Simulation summary

| crystal | space group | system | method | remark | result | experimental value |
|---|---|---|---|---|---|---|
| tetragonal Ti₄CO | I4̄m2 | (1 0 0) facet | r2SCAN meta-GGA | - | γ_surf 1.9 J m-2 | - |
| MnAsO4·H2O | C2/c | - | r²SCAN+U | - | modulus of rigidity (G) 34 GPa; E-modulus 87 GPa | - |
| hexagonal MnPdGe | P6̄2m | - | r2SCAN meta-GGA | - | maximum local magnetic moment 3.90 μ_B; spontaneous magnetization 0.92 T; absolute DOS spin polarization at E_F 1 %; energy of the lowest non-ferromagnetic order relative to the ferromagnetic state 9 meV per magnetic atom | net moment 1.17 μB/atom (at 6 K) |
| monoclinic Sr₂CaWO₆ | - | (0 1 0) facet | r2SCAN meta-GGA | perhaps lowered by a distortion | γ_surf 1.1 J m-2 | - |